formula; space group; system; lab value; functional; remark; result
monoclinic C4HfTaV2; C2/m; -; -; PBEsol+DMFT; -; "largest local d moment surviving at long times in the paramagnet 0.188 μ_B; largest instantaneous d-electron local moment 1.746 μ_B; mass enhancement m*/m 1.187"
cubic Fe2Hf; Fd-3m; -; -; MS-B86bl; -; "average DOS within approximately ±0.2 eV of the Fermi level 0.567 states/eV per atom; degree of spin polarisation around EF -0.13 %; highest spin magnetic moment among all atomic sites 2.023 μ_B"
monoclinic AuPd3Zr4; Pm; -; -; MACE-MPA-0 (machine-learned potential); -; "isotropic shear modulus μ (Hill approximation) 26.79 GPa; Young's modulus (Voigt–Reuss–Hill average) 74.38 GPa; Poisson's ratio (Voigt–Reuss–Hill average) 0.388; isotropic aggregate VP 3.955 km s⁻¹; shear sound speed (polycrystalline) 1.692 km s⁻¹; elastic Debye temperature θD 211.4 K"
tetragonal CO2; P42/mnm; pressurized to 1.5 GPa; -; TASK; doubtful; direction-averaged hole mass mh (harmonic mean) 2.798 mₑ
monoclinic In5N2P2Sb; C2; -; -; MACE-MPA-0 (machine-learned potential); without LO-TO splitting; ω_max(Γ) 426 1/cm
calcium ferrite-type Al2CaO4; -; -; -; GGA-PBEsol; -; calculated Eg^dir 4.836 eV
monoclinic HfMg2N4Zr; P2/m; -; -; PET-MAD-S 1.6 (machine-learned potential); -; B0 184 GPa
NbSn2; Fddd; -; -; MS0; -; average DOS within approximately ±0.4 eV of the Fermi level 0.507 states/eV per atom
orthorhombic Ca2O3V; Immm; -; -; r²SCAN; -; "length of lattice vector a 3.269 angstrom; length of lattice vector b 4.643 angstrom; unit-cell parameter c 9.773 angstrom; mass density 4.010 g/cm3; mean NN distance 2.259 angstrom"
monoclinic CdPb5S8Sn2; Cm; -; -; LDA; doubtful; electron effective mass 0.19 mₑ
Al3InS4F4; P3m1; -; -; LDA; -; cell volume per atom 18.6 A^3/atom
cubic FeKO3; Pm-3m; -; -; HSE; -; "average DOS within approximately ±0.2 eV of the Fermi level 0.261 states/eV per atom; degree of spin polarisation around EF -50.64 %; isotropic shear modulus μ (Hill approximation) 85.58 GPa; Young's modulus (Voigt–Reuss–Hill average) 207.5 GPa; C11 234.3 GPa; C44 85.60 GPa"
CoNi2Sn4; R-3m; -; -; GGA-PBEsol; -; ΔEf -0.20 eV per atom
monoclinic CuGaHg2SSe3; Cc; -; -; r²SCAN; -; energy difference ΔE with respect to the Cm arrangement having 67% dissimilar-atom pairs -2.507 meV per atom
hexagonal Ag2PSbSr2; P-6m2; ε_biax = +1.5% in the (10-10) plane; -; r²SCAN; -; "strain-induced change in total energy 3.259 meV per atom; mean in-plane normal stress in the tension-positive convention 1.358 GPa"
URh2Si2; Fmmm; +0.75% biaxial strain in the (110) plane; unstrained URh2Si2 (I4/mmm): volume = 15.94 Å³/atom (diffraction); GGA-PBEsol; -; cell volume per atom 15.9 A^3/atom
triclinic FO3SeY; P-1; -; -; HSE; -; "calculated Eg^dir 5.627 eV; median optical transition energy 10.97 eV"
C15 Cr2Zr; -; +3% biaxial strain in (111), no Poisson relaxation; -; GGA-PBEsol; -; "average DOS within approximately ±0.2 eV of the Fermi level 0.686 states/eV per atom; strain-induced change in total energy 31.85 meV per atom; mean in-plane normal stress in the tension-positive convention 11.19 GPa"
monoclinic Nb2ReSe8Sn; Cm; +2.25% strain along the [010] axis, no transverse cell relaxation; -; PBEsol+DMFT; -; "largest local d moment surviving at long times in the paramagnet 0.176 μ_B; largest instantaneous d-electron local moment 1.707 μ_B; mass enhancement m*/m 1.094"
monoclinic Mo5Ta2; C2/m; -; -; optB88-vdW; doubtful: it includes the strain energy of another functional's geometry; ΔEf -0.14 eV per atom
monoclinic AsLi3SSe3; Cm; -; -; r²SCAN; -; "length of lattice vector a 8.312 angstrom; length of lattice vector b 8.280 angstrom; unit-cell parameter c 6.752 angstrom; mass density 3.307 g/cm3; mean NN distance 2.333 angstrom"
trigonal Hg3S7SeZn5; P3m1; -; -; r²SCAN; -; ΔEf -0.64 eV per atom
hexagonal Ba3MnO9Ti2; P63/mmc; -; -; PBE+U; -; ΔEf -3.16 eV per atom
trigonal Nb3S4Se4Ti; P3m1; -; -; r2SCAN+D3(BJ); -; cell volume per atom 21.0 A^3/atom
tetragonal CoGeLaN; P4/nmm; -; -; r²SCAN; -; cell volume per atom 15.8 A^3/atom
orthorhombic Fe2Ni5Pd; Pbam; -; -; MACE-MPA-0 (machine-learned potential); -; lowest q = 0 optical phonon frequency ν_opt (minus sign if imaginary) 78.43 1/cm
monoclinic MgPb2S6Zn3; Pm; using the Cd2MgZn3S6 cell parameters; -; HSE; -; calculated Eg^dir 2.131 eV
triclinic Cl3CuINi; P1; -; -; LDA; not the ground state; net magnetic moment μ 0.47 μB/atom
orthorhombic Ba2BiO9Pb2Sc; Cmmm; -; -; GGA-PBEsol; -; cell volume per atom 14.8 A^3/atom
trigonal BeS5SeZn5; P3m1; -; -; GGA-PBEsol; -; ΔEf -0.80 eV per atom
orthorhombic F4MgPb; Cmcm; -; -; B1WC; -; calculated band gap 6.48 eV
tetragonal In2MgSe4; I422; pressurized to 4 GPa; -; WC; -; "power reflection coefficient at 589 nm 37.29 %; refractive index n (λ = 589 nm) 4.046; extinction coefficient κ (λ = 589 nm) 0.589; refractive index n (λ = 193 nm) 1.604; extinction coefficient κ (λ = 193 nm) 2.257"